Crystal & Symmetry & System & Theory & Remark & Result & lab value \\
\hline
Mo4N3 & I4/mmm & - & DFT-LDA & - & DOS within ~0.2 eV of E$_{F}$ 0.926 states/eV per atom & - \\
ordered Sc$_{0.2}$In$_{0.4}$Al$_{0.4}$N & R3m, #160 & - & HSE06 hybrid DFT & - & computed energy gap 1.43 eV & - \\
SrGeF & R$\bar{3}$m, #166 & applied [1$\bar{1}$00]–[11$\bar{2}$0] shear of +4.5% & r2SCAN meta-GGA & - & reciprocal of the direction-averaged inverse hole effective mass 0.771 m0; strain energy 4.943 meV/atom; σ$_{shear}$ 1.686 GPa & - \\
TiCuB & P$\bar{3}$m1, #164 & - & DFT (PBEsol) & - & DOS within ~0.2 eV of E$_{F}$ 0.473 states/eV per atom & - \\
Ni$_{5}$Bi$_{3}$In$_{4}$ & P3m1, #156 & - & r2SCAN meta-GGA & - & DOS within ~0.4 eV of E$_{F}$ 0.624 states/eV per atom & - \\
MgAu$_{2}$CoC & P4/mmm, #123 & - & SevenNet-l3i5 (machine-learned potential) & - & elastic stiffness coefficient c$_{44}$ 27.05 GPa; Poisson's ratio (Hill) 0.413; aggregate compressional wave velocity V$_{P}$ 4.648 km s⁻¹; transverse sound velocity v$_{t}$ of the polycrystalline aggregate 1.786 km s⁻¹; θ$_{D}$ from elastic constants 248.5 K & - \\
Ir2Sb3N & P21 & - & SG4 & - & average volume per atom 20.3 A^3/atom & - \\
C5H6IN3O2 & P212121 & at 0.5 GPa & r2SCAN+D3(BJ) & - & electron effective mass 6.25 m0 & - \\
BaGa$_{2}$B$_{2}$O$_{7}$ & R32, #155 & - & HSE06 hybrid DFT & - & a-axis length 5.033 angstrom; unit-cell edge length c 25.71 angstrom; calculated density 3.625 g cm⁻³; mean nearest-neighbour (NN) spacing 1.576 angstrom & - \\
HfVCoSi2 & I-4m2 & on the lattice of HfZrCoSi2 & HSE06 hybrid DFT & - & net spin moment 0.82 μ_B/atom & - \\
Zn$_{2}$SbTi$_{3}$O$_{8}$ & R$\bar{3}$m, #166 & using the Zn$_{2}$SbNi$_{3}$O$_{8}$ cell parameters & r2SCAN meta-GGA & - & B$_{0}$ 240 GPa & - \\
Sr2ZrBiO6 & P21/c & +0.75% uniaxial strain along [010] & r2SCAN meta-GGA & - & distance from Sr to its farthest first-shell neighbor 2.975 angstrom; mean ε$_{trans}$ -0.225 % & - \\
CsAgBr$_{2}$F & I4/mmm, #139 & - & r2SCAN meta-GGA & - & calculated density 4.913 g cm⁻³; mean nearest-neighbour (NN) spacing 2.627 angstrom; a-axis length 7.619 angstrom; unit-cell edge length c 9.772 angstrom; mean distance between the F site and its first-shell neighbors 2.055 angstrom & - \\
C7H5NO5 & P-1 & - & HSE06+D3 & - & computed energy gap 3.63 eV & - \\
L12 TiPt$_{3}$ & Pm$\bar{3}$m, #221 & - & TPSS & - & computed energy gap 0.00 eV & - \\
Zr$_{2}$CoRuSi$_{2}$ & C2/m, #12 & - & PET-OMat-S (machine-learned potential) & - & B$_{0}$ 169 GPa & - \\
CrMnSe4 & C2/m & - & rVV10 & - & computed energy gap 0.00 eV & - \\
MnPtCuAl & F$\bar{4}$3m, #216 & all spins aligned parallel & vdW-DF2 & - & average volume per atom 15.0 A^3/atom & - \\
C$_{5}$H$_{5}$NO$_{3}$S & P2$_{1}$/c, #14 & pressure: 4 GPa & rVV10 & without LO-TO splitting & highest phonon wavenumber at q = 0 (without LO–TO splitting) 3224 1/cm & - \\
cesium cobalt trichloride & P6$_{3}$/mmc, #194 & +2.25% equibiaxial strain in (0001) & DFT (PBEsol) & - & net spin moment 0.60 μ_B/atom & - \\
Li2HgSiSe3Te & Cm & - & PET-MAD-S 1.6 (machine-learned potential) & - & B$_{0}$ 34 GPa & - \\
CdSnSb$_{2}$ & Amm2, #38 & - & PET-OMat-S (machine-learned potential) & - & E$_{f}$ 0.01 eV per atom & - \\
strontium pyrotantalate & Cmcm, #63 & - & DFT (PBEsol) & - & average volume per atom 13.9 A^3/atom & Sr2Ta2O7 (Cmc21): volume 13.84 Å³/atom (diffraction) \\
SrAg$_{2}$Si$_{2}$ & I4/mmm, #139 & -2% equibiaxial strain in (001) & optB88-vdW & - & average volume per atom 20.3 A^3/atom & unstrained SrAg2Si2 (I4/mmm): volume 20.11 Å³/atom (diffraction) \\
LaYAl$_{2}$ & Amm2, #38 & - & DFT-LDA & - & computed energy gap 0.00 eV & - \\
Ti$_{3}$Fe$_{3}$CN$_{5}$ & P3m1, #156 & - & r2SCAN meta-GGA & - & DOS within ~0.4 eV of E$_{F}$ 0.500 states/eV per atom; DOS spin polarization near E$_{F}$ -58.30 %; maximum spin magnetic moment on a single atom 3.620 μ_B & - \\
SrCu$_{3}$Al$_{2}$ & P6/mmm, #191 & - & PBEsol+D3(BJ) & - & DOS within ~0.2 eV of E$_{F}$ 0.509 states/eV per atom & - \\
Ti$_{2}$Au$_{4}$Cd$_{3}$ & P$\bar{3}$m1, #164 & - & DFT (PBEsol) & - & wavenumber of the lowest-lying optical phonon at the Brillouin zone centre (negative if imaginary) 40.91 1/cm & - \\
Nb$_{3}$Cr & P4/mmm, #123 & - & DFT (PBEsol) & - & average volume per atom 15.9 A^3/atom & - \\
Co2BiAsS2 & P21 & on the lattice of Ir2BiAsS2 & PBEsol+U & - & reciprocal of the direction-averaged inverse hole effective mass 0.348 m0 & - \\
La$_{4}$Ir$_{3}$Cu & Pmm2, #25 & - & optB88-vdW & - & DOS within ~0.2 eV of E$_{F}$ 0.591 states/eV per atom & - \\
Ba2CuBr6 & I4/mmm & - & TPSS & - & DOS within ~0.2 eV of E$_{F}$ 0.348 states/eV per atom & - \\